First-principles data

Q: What does DFT-r2SCAN give for NiLa (No. 63)?
A: The mismatch between the occupied Ni d states and those of Cu is 1.47 eV.

Q: What does DFT-PBE give for ScLuBr₃Cl₃ (No. 146)?
A: The V/N is 35 Å³/atom.

Task: estimate the r2SCAN+rVV10 result for WOI₃ (No. 136).
Answer: density 6.39 g/cm^3, decomposition energy (negative if stable) -20 meV atom⁻¹ and cohesive energy 3.89 eV/atom

Task: estimate the r2SCAN+U result for TiCrO₃ (No. 9).
Answer: maximum spin polarization of the current over all directions 0.0 %, maximum altermagnetic spin splitting 0.00 eV, average altermagnetic (AM) splitting of opposite-spin bands 0.000 eV and stabilization energy of the best altermagnetic state over the best non-altermagnetic state -10.1 meV per magnetic atom

Q: What does r2SCAN+rVV10 give for RbFeSe2 (I-4m2)?
A: The maximum local moment m_max is 3.47 μ_B, the volume magnetization μ0M is 0.00 T and the energy by which FM order is favored over the best competing order is -425 meV per magnetic atom.
In experiments on RbFeSe2 (C2/c), the ordered moment is 2.66 μB (for Fe, moment perpendicular to chain).

Task: estimate the DFT-r2SCAN result for uranium nitride chloride (No. 129).
Answer: heat of formation -2.0 eV/atom

Q: What does DFT-r2SCAN give for GaIn₂F₅ (No. 123)?
A: The magnetic moment per atom is 0.0 μB per atom.

Q: What does DFT-r2SCAN give for W₂Zr (No. 194) (non-spin-polarized)?
A: The density is 13.70 g/cm^3, the cohesive energy is 7.31 eV/atom and the electronic DOS g(EF) is 0.403 per eV per atom.
Experiment gives W2Zr (Cu2Mg type, Fd-3m) a density of 14.31 g/cm³.

Task: estimate the DFT-r2SCAN result for Bi₃YO₆ (No. 148).
Answer: heat of formation -1.9 eV/atom

Q: What does HSEsol give for Lu₂BaSe₄ (No. 10)?
A: The magnetic moment per atom is 0.0 μB per atom.

Q: What does DFT-PBE give for NiV₆Te (No. 200)?
A: The heat of formation is -0.1 eV/atom.

Task: estimate the DFT-r2SCAN result for cubic sodium chlorate.
Answer: V/N 14 Å³/atom
When it is measured, the volume is 14.12 Å³/atom (diffraction).

Task: estimate the DFT-r2SCAN result for ZnRuP (No. 129).
Answer: magnetic moment per atom 0.0 μB per atom

Q: What does DFT-r2SCAN give for Fe₃Na₂O₄N (No. 4)?
A: The heat of formation is -1.4 eV/atom.

Q: What does DFT-PBE give for tungsten disulphide (No. 28)?
A: The magnetic moment per atom is 0.0 μB per atom.

Task: estimate the r2SCAN+rVV10 result for Zn₂TlLiS₄ (No. 82).
Answer: heat of formation -0.9 eV/atom

Q: What does a test of r2SCAN's magnetic order (no splitting calculated) give for MnLi₂TeSe (No. 160)?
A: The average altermagnetic splitting ⟨ΔE⟩ from HSE06 is 0.000 eV.

Task: estimate the DFT-r2SCAN result for monoclinic vanadium trioxide.
Answer: heat of formation -2.6 eV/atom
In the lab, V2O3 (R-3c) shows a formation enthalpy of -290 kcal/mol (298 K).

Task: estimate the DFT-r2SCAN result for MnBa₃Ge (No. 129).
Answer: maximum local moment m_max 3.96 μ_B, volume magnetization μ0M 0.04 T, unsigned degree of spin polarisation at EF 19 % and energy by which FM order is favored over the best competing order -104.3 meV per magnetic atom

Task: estimate the DFT-HSE06 result for BaZr(BO3)2 (R-3).
Answer: V/N 13 Å³/atom
Experimentally, BaZr(BO3)2 (R3c) has a volume of 13.07 Å³/atom (diffraction).

Task: estimate the DFT-r2SCAN result for AuCaAs (No. 194).
Answer: rigidity modulus 32 GPa and Young's modulus 83 GPa

Task: estimate the DFT-r2SCAN result for Sr₁₂O₂₆ (No. 2).
Answer: V/N 15 Å³/atom

Task: estimate the DFT-HSE06 result for TlGeBr₃ (No. 62).
Answer: calculated band gap Eg 2.9 eV

Q: What does DFT-r2SCAN give for La₄O₆F₂ (No. 35)?
A: The V/N is 17 Å³/atom.